Computed values

PBEsol gives trigonal Ag3 As1 Li3 P1 [P3m1, #156] (at 20 GPa) an a of 4.093 angstrom, a cell length c of 7.222 angstrom, a mass density of 7.135 g/cm³, an average distance from each atom to its closest neighbor of 2.338 angstrom, a shortest Li–neighbor distance in the first coordination shell of 2.263 angstrom and a distance from lithium to the furthest atom in its first coordination sphere of 2.659 angstrom.
GFN1-xTB (tight binding) gives tetragonal ordered AlP0.75As0.25 [P-4m2, #115] a min. optical phonon freq. at Γ (imag. as negative) of 74.77 cm⁻¹.
PBEsol predicts that tetragonal Li1 Sb1 Te2 [P4/mmm, #123] has an E − E(R-3m ordering) of 51.99 meV atom⁻¹.
PBEsol gives hexagonal As1 Cu1 F3 Li4 [P6/mmm, #191] (+2.25% uniaxial strain along [0001], other dimensions held) a calculated band gap of 0.0 eV.
r2SCAN gives trigonal ordered ZnS0.625Se0.375 [P3m1, #156] an average volume per atom of 21 Å^3/atom.
PBEsol gives rhombohedral ordered KAl1.5Ga1.5 [R3m, #160] (on the lattice of K2In3Ga3) a mean density of states in a window of roughly ±0.2 eV centred on E_F of 0.274 states/eV per atom.
PET-OMat-S (machine-learned potential) predicts that Ce4MnFe3Si4 [P-4m2] has an average volume per atom of 18 Å^3/atom.
EAM (force field) gives cubic magnesium plumbide [Fm-3m, #225] (+1% uniaxial strain along [110]) an elastic strain energy of -0.057 meV atom⁻¹ and a uniaxial stress (+ tensile, − compressive) of -0.051 GPa.
SevenNet-l3i5+D3(BJ) (machine-learned potential) gives Sr3HfTiO7 [I4mm] an average volume per atom of 14 Å^3/atom.
PBEsol predicts that CaBrCl [P2/m] (+2.4% biaxial strain in the (001) plane, other dimensions held) has an average electron effective mass of 0.51 m₀.
PBE predicts that tetragonal Co1 Fe2 Zn1 [P4/mmm, #123] (on the lattice of Fe2CoAl) has a mean density of states in a window of roughly ±0.2 eV centred on E_F of 0.577 states/eV per atom, an average Fermi velocity of 3.382 10⁵ m/s, a spin polarization near the Fermi level of -49.87 %, a G_Hill of 60.71 GPa, a Hill Young's modulus E_H of 162.4 GPa and an elastic stiffness coefficient c11 of 193.3 GPa.
PET-OMat-S (machine-learned potential) gives rocksalt niobium mononitride (at 2.5 GPa) an average volume per atom of 11 Å^3/atom. In experiments on NbN (Fm-3m) at ambient pressure, the volume is 10.50 Å³/atom (diffraction).